Simulation summary

When Mo1 Ta1 (#65) is calculated with DFT-HSE06, the calculated energy band gap is 0.00 eV. When Al1 Rh2 Ti1 (#123) is calculated with r2SCAN+rVV10, the volume is 14.1 Å³ per atom. We ran DFT-r2SCAN on PbZnSeTe (Cc) and found that its heat of formation is -0.54 eV/atom. When CoPt3Si8 (Cmmm) is calculated with PET-OMat-S (machine-learned potential), the lowest zone-center optical phonon frequency (negative if imaginary) is 52.58 cm-1. When NaLiScMnSe4 (P2/m) is calculated with DFT (LDA), the near-Fermi-level density of states (DOS, window half-width ≈ 0.4 eV) is 0.242 states/eV per atom, the spin polarization near E_F is 82.20 % and the maximum local spin moment is 3.673 μB. We ran MACE-MPA-0 (machine-learned potential) on YRuO3 (Pnma) and found that its lowest zone-center optical phonon frequency (negative if imaginary) is 58.74 cm-1. When unstrained MgGeP2 (sphalerite, F-43m) is measured, the band gap is 2.0 eV. When chalcopyrite magnesium germanium phosphide (under biaxial strain of +2% in the (100) plane) is calculated with mTASK, the calculated minimum vertical band gap is 2.850 eV. When VB (Cmcm) is measured, a = 3.1, b = 8.17, c = 2.98 Å (diffraction, on the paper's own axes) and the density is 5.6 g/cm³ (orthorhombic, theoretical density). When CrB-type VB (Cmcm) is calculated with DFT-PBEsol, the unit-cell parameter a is 3.014 Å, the b lattice parameter is 7.971 Å, the length of lattice vector c is 2.947 Å, the mass density is 5.792 g/cm^3 and the average nearest-neighbour interatomic distance is 1.998 Å. We ran DFT-r2SCAN on Ru2 Sc3 Tl1 (#123) (lattice parameters set to Sc3Ru2Al values) and found that its average nearest-neighbour interatomic distance is 2.767 Å and its avg. NN distance at the Tl site (14 neighbors) is 3.129 Å. When Al1 Cu1 Ti1 (#129) is calculated with DFT-PBEsol, the lowest zone-center optical phonon frequency (negative if imaginary) is 117.9 cm-1, the basal-plane resistivity due to electron-phonon scattering at room temperature is 26.26 μΩ-cm, the e-ph resistivity at room temperature (I ∥ c) is 34.17 μΩ-cm, the electron-phonon coupling strength λ is 0.465 and the electron mean free path λ (300 K) is 7.200 nm. When Ba3 Ir1 O6 (#12) is calculated with HSE12s (remark: not the ground state), the maximum local spin moment is 1.540 μB. We ran PET-MAD-S 1.6 (machine-learned potential) on Ag2 Ge1 S2 Te1 (#36) (under +4.5% shear between [010] and [001]) and found that its elastic strain energy is 1.906 meV/atom and its shear component of the stress tensor is 0.502 GPa.